Calculated properties

GGA-PBEsol run on GeSiO4 (P21) finished: volume = 14.7 Å³/atom
HSE06@PBE run on orthorhombic BaO6PbZr2 (Amm2, orthorhombic), -2.4% (001) biaxial strain finished: theoretical band gap = 5.08 eV
DFT-LDA run on rhombohedral Br3Cr (R-3, rhombohedral) finished: largest spin moment on one atom = 2.811 μB; vs experiment: ordered moment 2.74 μB (rhombohedral layered, for Cr, 6 K, neutron powder diffraction)
GGA-PBE run on trigonal CrHfN3Zr (P3m1, trigonal) finished: energy of formation = -1.25 eV/atom
PET-OMat-S+D3(BJ) (machine-learned potential) run on trigonal Te (P3221), -4.5% uniaxial strain along [1-100], other dimensions held finished: lowest optical phonon at the zone centre (negative if imaginary) = 78.44 cm⁻¹
GGA-PBE run on orthorhombic Cu2KNbSe4 (Ama2, orthorhombic), -2.4% (001) biaxial strain finished: volume = 26.0 Å³/atom; vs experiment: unstrained Cu2KNbSe4 (Ama2): volume 25.42 Å³/atom (diffraction)
r2SCAN+rVV10 run on hexagonal GeIn2O6Zn (P-6m2, hexagonal), same cell size and shape as ZnIn2SnO6 finished: theoretical band gap = 0.00 eV
GGA-PBEsol run on tetragonal Mo3P (I-42m, tetragonal) finished: volume = 14.2 Å³/atom; vs experiment: volume 14.46 Å³/atom (173 K, diffraction)
GGA-PBEsol run on tetragonal ordered Hf0.75Zr0.25O2 (P-4m2, tetragonal) finished: mean electron mass = 0.93 m_e
GGA-PBE run on BaCd2P2 (P-3m1), +1.6% biaxial strain in the (0001) plane, other dimensions held finished: mean distance to the nearest neighbour = 2.841 Å, shortest distance from Ba to its first shell of neighbours = 3.300 Å, longest distance from Ba to its first shell of neighbours = 3.300 Å
GGA-PBEsol run on HgCePd (P-62m) finished: density = 11.43 g/cm³, mean distance to the nearest neighbour = 2.882 Å, lattice constant a = 7.656 Å, lattice constant c = 3.840 Å, mean distance from the Hg site to its 12 nearest neighbours = 3.162 Å; vs experiment: a = 7.728, c = 3.953 Å
LAK run on rhombohedral C4HfMoTa2 (R3m, rhombohedral) finished: density of states within about 0.2 eV of the Fermi level = 0.312 states/eV per atom
vdW-DF-cx run on rhombohedral AlO3Y (R-3, rhombohedral), +1% (0001) biaxial strain (remark: doubtful: it includes the strain energy of another functional's geometry) finished: energy relative to the unstrained cell = -1.004 meV/atom
GGA-PBE run on orthorhombic MnO4Ti (Cmmm, orthorhombic) finished: volume = 10.0 Å³/atom
GGA-PBEsol run on orthorhombic ordered PbS0.25Se0.5Te0.25 (Pmmm, orthorhombic) finished: lowest optical phonon at the zone centre (negative if imaginary) = -48.04 cm⁻¹
PET-OMat-S (machine-learned potential) run on hexagonal NiPRe (P-62m, hexagonal) finished: bulk modulus = 256 GPa
PBE+D3(BJ) run on orthorhombic ordered W0.75Mo0.25S1.5Se0.5 (Imm2, orthorhombic), -1% (010) biaxial strain finished: theoretical smallest direct gap = 1.152 eV
GGA-PBEsol run on Sb2Se3, atomically thin sheet, uniaxially strained by +4% along a shortest lattice vector, transverse dimensions unchanged finished: theoretical smallest direct gap = 0.612 eV
rev-vdW-DF2 run on HfCl3 (P63/mcm) finished: density = 4.632 g/cm³, mean distance to the nearest neighbour = 2.518 Å, lattice constant a = 6.297 Å, lattice constant c = 5.947 Å, shortest distance from Hf to another atom = 2.518 Å
GLLB-SC run on monoclinic ordered GaP0.5As0.5 (Cm, monoclinic) finished: hole mass (harmonic mean over directions) = 0.224 m_e
CHGNet 0.3.0 (machine-learned potential) run on monoclinic Cu5Ni2 (C2/m, monoclinic), +2.4% (001) biaxial strain finished: energy relative to the unstrained cell = 4.897 meV/atom, mean in-plane stress, positive in tension = 2.652 GPa
PET-MAD-S 1.6 (machine-learned potential) run on monoclinic ordered MgSn0.5Ge0.5N2 (Pc, monoclinic), ε_[001] = +1%, uniaxial finished: volume = 12.9 Å³/atom
PET-OMat-S (machine-learned potential) run on MnNi2Ge2 (Cmcm) finished: volume = 14.1 Å³/atom
GGA-PBEsol run on FeMnSSe, atomically thin sheet, +1.2% in-plane uniaxial strain perpendicular to the shortest lattice vector (remark: doubtful) finished: lattice constant a = 3.583 Å, lattice constant b = 3.744 Å, mean distance to the nearest neighbour = 2.239 Å, height between the outermost atoms = 2.698 Å, shortest distance from S to its first shell of neighbours = 2.197 Å, longest distance from S to its first shell of neighbours = 2.209 Å